Simulation summary

formula & symmetry & system & theory & mean atomic volume [Å³ per atom] & expt. \\
\hline
Li2IrTeSe5 & P-1 & - & r2SCAN meta-GGA & 21.4 & - \\
BiGaO3 & R-3, rhombohedral & - & r2SCAN meta-GGA & 15.5 & - \\
FeCrO3 & R-3, rhombohedral & - & r2SCAN+U & 10.7 & - \\
Y3GaO6 & Ibca, orthorhombic & - & r2SCAN+U & 13.8 & - \\
LiBiO3 & Pccn, orthorhombic & - & r2SCAN+rVV10 & 11.6 & - \\
Tc5RuSb & P-1, triclinic & - & r2SCAN meta-GGA & 16.7 & - \\
Rb4MoS5 & P2_1, monoclinic & - & r2SCAN meta-GGA & 35.9 & - \\
Pd3Hg5Te & Ima2, orthorhombic & - & r2SCAN+rVV10 & 21.4 & - \\
WPN3 & R3m & - & r2SCAN+rVV10 & 10.2 & - \\
Ni3AgAs3 & P3m1, trigonal & - & r2SCAN+rVV10 & 15.1 & - \\
Mg2Fe2Se5 & P2/c, monoclinic & - & r2SCAN+rVV10 & 22.4 & - \\
ZrV2O5 & Cmcm, orthorhombic & - & r2SCAN meta-GGA & 12.3 & - \\
TiGaSn & P1, triclinic & - & r2SCAN meta-GGA & 21.8 & - \\
W2RuSi3 & R-3m, rhombohedral & - & r2SCAN meta-GGA & 13.2 & - \\
Zr2VSi & I4/mmm, tetragonal & - & r2SCAN meta-GGA & 20.2 & - \\
Ni3AlSn & Pm, monoclinic & - & r2SCAN meta-GGA & 13.5 & - \\
Na10CaIn8TiS20 & P2/m & - & HSE06 hybrid DFT & 21.1 & - \\
MgAl2TeSe3 & P1, triclinic & - & r2SCAN+rVV10 & 26.9 & - \\
La2Yb2Te5 & Pnma, orthorhombic & - & r2SCAN+rVV10 & 33.6 & - \\
Sc2ZrTaN5 & P1, triclinic & non-spin-polarized & r2SCAN meta-GGA & 12.5 & - \\
ScTi3Sb4 & P-3m1 & - & r2SCAN+rVV10 & 22.7 & - \\
AgNbS2 & P6_3/mmc, hexagonal & non-spin-polarized & r2SCAN+rVV10 & 18.9 & - \\
TiNi3Sb4 & P3m1, trigonal & - & r2SCAN+rVV10 & 18.7 & - \\
AlSCl7 & Pc, monoclinic & - & r2SCAN+rVV10 & 27.1 & - \\
Li3RuO4 & P2/c, monoclinic & - & r2SCAN meta-GGA & 8.9 & volume = 8.96 Å³/atom (293 K, diffraction) \\
TiRu2O6 & P4_2/mnm, tetragonal & - & r2SCAN+U & 10.6 & - \\
MgMnO3 ilmenite & - & - & r2SCAN+U & 9.7 & - \\
InSn3Sb & C2/m, monoclinic & - & r2SCAN+rVV10 & 35.1 & - \\
BF3 & P2_1/c, monoclinic & - & r2SCAN meta-GGA & 13.7 & BF3 (P-1): volume = 14.54 Å³/atom (diffraction) \\
Gd3In5O12 & P-3m1, trigonal & - & r2SCAN meta-GGA & 14.3 & - \\
SnNbO3 & C2/c & - & r2SCAN+rVV10 & 14.5 & - \\
Cu5Sc6VO13 & Pmm2, orthorhombic & - & r2SCAN+U & 12.5 & - \\